anatase TiO2 (space group I41/amd), +1.12% shear strain between [001] and [100]
functional: HSE06 hybrid DFT
calculated electronic band gap: 3.70 eV
experiment: unstrained TiO2 (I41/amd): band gap 3.4 eV

CrV$_2$CN$_2$ (space group Fmmm, #69)
functional: BEEF-vdW
calculated electronic band gap: 0.00 eV

H$_2$CdF$_4$ (space group C2/m, #12)
functional: DSH
calculated electronic band gap: 10.31 eV

CdSbP (space group C2, #5)
functional: HSE06 hybrid DFT
calculated electronic band gap: 0.77 eV

In$_4$SnSe$_8$ (space group R3m, #160), uniaxial strain ε = -1.5% along [1$\bar{1}$00]
functional: HSE06 hybrid DFT
calculated electronic band gap: 0.42 eV

A15 Nb$_3$In, uniaxial strain ε = -0.75% along [110]
functional: r2SCAN meta-GGA
calculated electronic band gap: 0.00 eV
experiment: unstrained Nb3In (Pm-3n): band gap 0 eV (a metal, no gap)

CsCd$_4$Bi$_3$ (space group P4/mmm, #123), uniaxial strain ε = +1.2% along [110]
functional: r2SCAN meta-GGA
calculated electronic band gap: 0.00 eV

SnBr$_2$ (space group Pnma, #62), uniaxial strain ε = +3% along [001]
functional: HSE06 hybrid DFT
calculated electronic band gap: 3.11 eV
experiment: unstrained SnBr2 (Pnma): band gap 3.4 eV (powder, 300 K, diffuse reflectance)

CoPt2 (space group Immm), spins parallel
functional: r2SCAN meta-GGA
calculated electronic band gap: 0.00 eV

K2NiPbO4 (space group P2/m)
functional: HSE06 hybrid DFT
calculated electronic band gap: 2.46 eV

AlGaS$_3$ (space group Pmm2, #25)
functional: HSE06 hybrid DFT
calculated electronic band gap: 2.87 eV

BaGa$_4$O$_7$ (space group Pmn2$_1$, #31)
functional: PBEsol+D3
calculated electronic band gap: 2.90 eV

TaNb2Co8Al (space group R3m), spins alternating (11-20) planes
functional: DFT (PBEsol)
calculated electronic band gap: 0.00 eV

GeSi$_5$ (space group P$\bar{3}$m1, #164), uniaxial strain ε = +2% along [0001]
functional: HSE06@PBE
calculated electronic band gap: 0.84 eV

Sr2RuFeO6 (space group C2/m), -1% uniaxial strain along [100]
functional: PBEsol+DMFT
calculated electronic band gap: 0.80 eV

C$_{10}$H$_5$F$_5$Fe (space group P2$_1$/m, #11)
functional: HSE06+D3
calculated electronic band gap: 4.73 eV

Sb$_2$Si$_3$S$_9$ (space group P6$_3$/m, #176), (0001) plane strained biaxially by +2%
functional: DD-PBE0
calculated electronic band gap: 2.89 eV

ordered Ga$_{0.8}$Al$_{0.2}$P (space group I$\bar{4}$m2, #119), at a pressure of 4.5 GPa
functional: HSE06 hybrid DFT
calculated electronic band gap: 2.19 eV

B$_3$Al$_4$As$_6$P (space group Imm2, #44)
functional: HSE06 hybrid DFT
calculated electronic band gap: 1.09 eV

Hf$_2$VS$_2$Se$_4$ (space group P$\bar{3}$m1, #164)
functional: HSE06+D3(BJ)
remark: doubtful
calculated electronic band gap: 0.37 eV

Pd$_2$Pt$_2$Si (space group Cmmm, #65)
functional: r2SCAN meta-GGA
calculated electronic band gap: 0.00 eV

NbCo$_2$ (space group P6$_3$/mmc, #194)
functional: PBEsol+SOC
calculated electronic band gap: 0.00 eV
experiment: NbCo2 (MgCu2 type, Fd-3m): band gap 0 eV (a metal, no gap)

HfSn$_4$Se$_{10}$ (space group P$\bar{3}$m1, #164), (0001) plane strained biaxially by +1.5%
functional: GLLB-SC
calculated electronic band gap: 1.13 eV

W2N3 (space group P63/mmc), at 4.5 GPa
functional: HSE06+D3(BJ)
calculated electronic band gap: 0.00 eV

CsCuF$_6$ (space group R$\bar{3}$, #148)
functional: optB86b-vdW
calculated electronic band gap: 0.83 eV

Ti2MoSe2Te4 (space group P3m1), on the lattice of W2MoSe2Te4
functional: r2SCAN+rVV10
calculated electronic band gap: 0.00 eV

Li$_2$BaCrO$_4$ (space group I$\bar{4}$2m, #121), spiral magnetic structure, 90° turn angle
functional: HSE06 hybrid DFT
calculated electronic band gap: 3.53 eV

HfCuF$_6$ (space group P$\bar{3}$, #147)
functional: HSE06 hybrid DFT
calculated electronic band gap: 1.92 eV

CuAlO$_2$ (space group Pna2$_1$, #33)
functional: HSE06 hybrid DFT
calculated electronic band gap: 1.91 eV

C7H5As (space group Pc)
functional: rev-vdW-DF2
calculated electronic band gap: 2.29 eV

B5P2Bi2Sb (space group R3m), -3.6% biaxial strain in the (11-20) plane
functional: HSE06 hybrid DFT
remark: doubtful: the gap is so narrow that the bands may be crossed or inverted
calculated electronic band gap: 0.13 eV

BeCdO$_2$ (space group I$\bar{4}$2d, #122)
functional: RS-DDH
calculated electronic band gap: 3.29 eV